- L10 CoNi: PBEsol+SOC density of states within about 0.2 eV of the Fermi level 1.147 states/eV per atom, largest spin moment on one atom 1.648 μB, largest orbital moment on one atom, in size 0.071 μB [measured: CoNi (alloy, Fm-3m): ordered moment 1.8 μB (for Co, neutron diffuse scattering)]
- Mn3 Te8 V1 in R-3m, #166, ultrathin sheet, 1 layer: DFT (r2SCAN) density of states within about 0.2 eV of the Fermi level 0.439 states/eV per atom, spin polarisation near the Fermi level 78.21 %, largest spin moment on one atom 3.603 μB
- Ag1 Au1 Pt2 Sc4 in R-3m, #166, (11-20) surface plane, 4.7 Å film: DFT (PBEsol) density of states within about 0.2 eV of the Fermi level 0.940 states/eV per atom
- Ca1 Si2 Zn2 in I4/mmm, #139, (100) surface plane, 6.3 Å film: r2SCAN+D3(BJ)-ATM density of states within about 0.2 eV of the Fermi level 0.414 states/eV per atom
- In2CoNiSb2, (11-20) film, about 9 Å thick ({110} on the underlying cubic axes), with Au for the outermost Co: HISS density of states within about 0.2 eV of the Fermi level 0.264 states/eV per atom
- Al6 Co1 Ga2 in P-62m, #189, (10-10) surface plane, 11.8 Å film: DFT (LDA) density of states within about 0.2 eV of the Fermi level 0.412 states/eV per atom
- C2 Nb2 V1, (001) thin film, about 11 Å thick (on the ordered crystal's own axes), with Cr for the outermost V: hybrid DFT (HSE06) density of states within about 0.2 eV of the Fermi level 0.324 states/eV per atom, spin polarisation near the Fermi level 15.42 %, largest spin moment on one atom 2.709 μB
- Al1 La1 Pt1 Si2 in I4mm, #107, (100) surface plane, 10.9 Å film: BEEF-vdW density of states within about 0.2 eV of the Fermi level 0.395 states/eV per atom